kalininite (Cr₂ZnS₄); r2SCANh; volume 17.9 Å³/atom; vs lab value: volume 17.78 Å³/atom (diffraction)
InN; B3LYP; theoretical band gap 0.87 eV; vs lab value: band gap 0.7 eV (photoluminescence)
rhombohedral InNaO₂ (R3̄m); r2SCANh; theoretical band gap 3.54 eV; vs lab value: band gap 3.9 eV (powder)
Na2CdGe2Se6 (Cc); rVV10; formation energy -0.57 eV/atom
wolframite-type MoMnO₄; r²SCAN; cohesive energy 5.53 eV per atom
monoclinic InKS₂ (C2/c); r²SCAN; volume 28.4 Å³/atom; vs lab value: volume 27.91 Å³/atom (diffraction)
perovskite NiKF₃; RPBE; elastic constant C33 111 GPa; elastic constant C44 32.2 GPa; elastic constant C66 32.2 GPa
Cs2AgInCl6 double perovskite (Fm-3m); SCAN; lattice constant a 10.477 Å; vs lab value: a = 10.481 Å (cubic double perovskite (elpasolite), powder XRD)
LiNO3 (R-3c); revPBE; formation energy -0.82 eV/atom; vs lab value: formation enthalpy -1.001 eV/atom (298.15 K, National Bureau of Standards evaluation of thermochemical measurements)
EuCd2P2 (P-3m1); HSE06; theoretical band gap 0.94 eV; vs lab value: band gap 1.23 eV (4 K, infrared transmission edge)
monoclinic Ga₃CuK₂Se₆ (C2/c); r²SCAN; lattice constant a 11.050 Å; lattice constant b 11.085 Å; lattice constant c 20.835 Å; cell angle β 97.72 degrees
cristobalite-type BPO4 (I-4); GGA-PBEsol; volume 10.7 Å³/atom; vs lab value: volume 10.38 Å³/atom (diffraction)
A15 V₃Ge; r2SCANh; volume 13.3 Å³/atom; vs lab value: volume 13.55 Å³/atom (diffraction)
Na2Ti2Sb2O (I4/mmm); r2SCAN+rVV10; cohesive energy 4.20 eV per atom
hexagonal AgYbGe (P6̄2m); LDA; bulk modulus 90 GPa
MnP-type CrAs; vdW-DF3-opt2; isotropic shear modulus 74.3 GPa; isotropic Young's modulus 177 GPa; isotropic Poisson's ratio 0.192; elastic constant C11 185 GPa; elastic constant C12 69.8 GPa; elastic constant C13 65.0 GPa